Simulation summary

r²SCAN run on Cr8N (chromium nitride) [P4_2/mnm], neutral v_N, 36-atom simulation cell (remark: doubtful: the cells may be in different spin or electronic states, so their differences needn't come from the stated change) finished: DOS within ~0.4 eV of EF = 0.366 states/eV per atom
r²SCAN run on intermetallic MnCo4Ga3 [Pmmm], neutral v_Ga (8-fold site), 32-atom supercell, elemental reference states finished: formation energy E_f = 2.99 eV
HSE06 run on Cs2PtF6 (cesium platinum fluoride) [P-3m1], (11-20) face, 9.3 Å thick film finished: surface formation energy = 0.28 J m⁻²
HSE06 run on LiBr (lithium bromide) [P4_2/mnm], Te_Br, sublattice concentration 1/16 (remark: doubtful: it includes the strain energy of another functional's geometry) finished: energy of substitution = 3.06 eV
HISS run on FeSbSe(010) surface [P2_1/c], 12.1 Å thick film finished: CBM depth below vacuum = 4.38 eV
LDA run on TaSnS4 (tantalum tin sulfide) [C2/m], two-dimensional (2D) nanosheet, number of layers: 5 finished: DOS within ~0.2 eV of EF = 0.411 states/eV per atom
LDA run on HSe2Y, neutral v_Se (4-fold site) in a sheet, 32-atom simulation cell finished: ionisation energy = 4.50 eV
HSE06 run on intermetallic TaRu3, (0001) surface slab, thickness ≈ 9 Å, Co substituted for the outermost Ru finished: calculated energy gap = 0.00 eV
PBEsol run on Ca2PtP (calcium platinum phosphide), (010) surface slab, with a thickness of about 9 Å, orientation given in the ordered crystal's own axes finished: DOS within ~0.2 eV of EF = 0.535 states/eV per atom
r²SCAN run on MgPb2S2Se [P-3m1], (11-20) surface, 8.1 Å film finished: calculated energy gap = 2.01 eV
HSE12 run on intermetallic Mg4Pd5Cu [P4/mmm] finished: DOS within ~0.2 eV of EF = 0.213 states/eV per atom
PBEsol run on Cu5Si2S7 [C2], neutral S interstitial, 28-atom cell, from the pure elements (remark: doubtful: it relaxed to a cell whose proportions differ from the given one's by over 8%) finished: formation energy E_f = 2.03 eV
HSE06 run on RuAl2 [Fddd], Na substituting for Al, 1 in 32 finished: calculated largest energy gap near the Fermi level = 0.430 eV, calculated HOMO-LUMO energy gap ΔEHL = 0.000 eV; vs expt.: undoped RuAl2 (Fddd): band gap 0.3 eV (polycrystal, 95% dense, Arrhenius fit of resistivity above 500 K)
PET-OMat-S (machine-learned potential) run on Nb2WCrC2 (niobium tungsten chromium carbide) [P4mm], neutral v_Cr, 24-atom supercell, elemental reference states finished: formation energy E_f = 2.45 eV
LDA run on VMoAs4 (vanadium molybdenum arsenide) [Cm], (010) face, 4.9 Å thick film finished: DOS within ~0.2 eV of EF = 0.709 states/eV per atom
PBEsol+DMFT run on Ru2PtCuAl2 [P4/mmm], (110) surface, 4.3 Å film finished: largest long-lived d-shell local moment in the paramagnetic state = 0.267 μ_B, maximum instantaneous local moment of a d shell = 1.562 μ_B, quasiparticle mass enhancement = 1.260